Computed values

| compound | symmetry | case | observed | functional | result |
|---|---|---|---|---|---|
| 1T-PtSe2 | P-3m1 | biaxial ε∥ = -1.5%, (0001) plane | - | PBE+D3(BJ) | DOS within ~0.2 eV of EF 0.239 states/eV per atom; mean Fermi speed 4.565 10⁵ m/s; strain energy 5.439 meV per atom; average in-plane stress (σxx + σyy)/2 (tensile > 0) -2.937 GPa |
| Rb2Cs2Se3S3 | Cm | - | - | DFT-PBE | bulk modulus B 11 GPa |
| tungsten molybdenum selenide (WMoSe4) | - | two-dimensional crystal, +2% in-plane biaxial strain | - | DFT-PBEsol | CBM effective mass 0.39 m₀ |
| rubidium lanthanum sulfide (RbLaS2) | R-3m | +2% biaxial (0001) strain at constant perpendicular cell length | - | WC | strain energy 6.592 meV per atom; average in-plane stress (σxx + σyy)/2 (tensile > 0) 1.960 GPa |
| Sn2Si4C3Ge3 | P3m1 | - | - | WC | DOS within ~0.4 eV of EF 0.219 states/eV per atom |
| Nb-Al compound NbAl5 | R-3c | - | - | PET-OMat-S (machine-learned potential) | minimum optical phonon frequency ω_min at the Γ point (imaginary modes negative) 145.1 1/cm |
| In4Te2SeS | P3m1 | - | - | r²SCAN+D4 | computed band gap Eg 0.52 eV |
| La-Au compound LaAu2 | P6/mmm | - | - | DFT-r2SCAN | ρ 12.13 g/cm3; mean nearest-neighbour (NN) spacing 2.934 Å; unit cell dimension a 4.749 Å; unit cell dimension c 3.733 Å; mean Au-site bond distance (CN = 3) 2.742 Å |
| tungsten titanium vanadium oxide (WTi2VO8) | Pmmm | uniaxial strain ∥ [100]: -1.5%, transverse dimensions constant | - | PW91 | DOS within ~0.4 eV of EF 0.466 states/eV per atom; spin polarization around the Fermi energy 54.75 %; largest on-site spin moment 1.265 μ_B; strain energy 3.054 meV per atom; applied uniaxial stress (σ > 0 for tension) -6.084 GPa |
| Y3Si2Br | P-3m1 | - | - | DFT-PBEsol | DOS within ~0.2 eV of EF 0.332 states/eV per atom |
| strontium iodide (SrI2) | Fm-3m | - | SrI2 (Pbca): volume = 41.18 Å³/atom (diffraction) | SevenNet-0 (machine-learned potential) | average volume per atom 43.7 Å3/atom |
| InGaP2 | Aem2 | - | - | PET-OMAD-S+D3(BJ) (machine-learned potential) | average volume per atom 22.0 Å3/atom |
| InAl2PAs2 | Imm2 | - | - | DFT-PBEsol | computed minimum direct band gap 1.265 eV |
| Sn2GeSiO8 | Cmm2 | biaxial ε∥ = +1%, (001) plane | - | HSE06@PBE | computed minimum direct band gap 2.858 eV |
| Co2Pd2SiGe | P3m1 | - | - | LDA (VWN) | computed band gap Eg 0.00 eV |
| Rb6PAs | P-6m2 | - | - | PET-OMat-S (machine-learned potential) | average volume per atom 43.7 Å3/atom |
| Sc3CoC4 | Immm | +3% biaxial strain in the (001) plane | unstrained Sc3CoC4 (Immm): band gap = 0 eV (a metal, no gap) | DFT-PBEsol | computed band gap Eg 0.00 eV |
| Lu2Ru2GeSi | Pmn21 | - | - | DFT-PBE | average volume per atom 17.7 Å3/atom |
| yttrium indium nitride (YIn2N3) | Immm | biaxial ε∥ = -0.8%, (001) plane | - | HSE06@PBE | computed minimum direct band gap 1.473 eV |
| lanthanum aluminum nickel oxide (La2AlNiO6) | P4/mmm | biaxial ε∥ = +1%, (001) plane | - | DFT-PBEsol | magnetization M 0.02 μB/atom |
| cerium ruthenium silicide (CeRu2Si2) | I4/mmm | biaxial ε∥ = -1%, (001) plane | - | DFT-PBEsol | minimum optical phonon frequency ω_min at the Γ point (imaginary modes negative) 118.6 1/cm |
| Ba2CuO2Te | P4/mmm | - | - | PET-OMat-S (machine-learned potential) | average volume per atom 22.8 Å3/atom |
| wurtzite InP | P63mc | biaxial ε∥ = -2%, (0001) plane | unstrained InP (F-43m): volume = 25.03 Å³/atom (diffraction) | GFN1-xTB (tight binding) | average volume per atom 26.0 Å3/atom |
| ScPb2SbO6 | P4/mmm | +2.4% biaxial strain in the (100) plane | - | DFT-r2SCAN | hole eff. mass (directional harmonic avg.) 0.631 m₀; strain energy 13.68 meV per atom; average in-plane stress (σxx + σyy)/2 (tensile > 0) 6.571 GPa |
| TaWSe4 | - | sheet, +2.4% uniaxial strain along a shortest lattice vector | - | DFT-PBE | vacuum work function 5.31 eV |
| CuCrS2 | R3m | +3% biaxial strain in the (0001) plane | unstrained CuCrS2 (R3m): volume = 16.35 Å³/atom (diffraction) | DFT-r2SCAN | average volume per atom 17.0 Å3/atom |
| 3R-MoS2 | R3m | +0.5% biaxial strain in the (0001) plane | unstrained MoS2 (R3m): volume = 17.61 Å³/atom (diffraction) | PET-MAD-S 1.6+D3(BJ) (machine-learned potential) | average volume per atom 18.0 Å3/atom |
| cadmium mercury telluride (CdHg5Te6) | C2 | +3% biaxial (001) strain at constant perpendicular cell length | - | GLLB-SC | hole eff. mass (directional harmonic avg.) 0.758 m₀ |
| Al4PAs3 | R3m | - | - | MACE-MPA-0 (machine-learned potential) | heat of formation -0.51 eV/atom |
| indium gallium aluminum antimonide (InGa2AlSb4) | P1 | P1 site ordering, fraction of unlike pairs = 80% | - | PET-OMat-S (machine-learned potential) | modulus of rigidity (Hill average) 24.50 GPa; isotropic Young's modulus in the Voigt–Reuss–Hill (VRH) scheme 61.89 GPa; maximum phonon frequency at Γ (simulation cell) 291.3 1/cm; configurational energy (Cm ordering taken as zero) -1.161 meV per atom |
| 3R-CaSi2 | R-3m | - | - | WC | DOS within ~0.2 eV of EF 0.247 states/eV per atom; mean Fermi speed 4.094 10⁵ m/s |
| cubic perovskite BaNbO3 | Pm-3m | - | - | DFT-r2SCAN | isotropic aggregate VS 3.811 km/s; Debye temperature from elastic constants 527.1 K |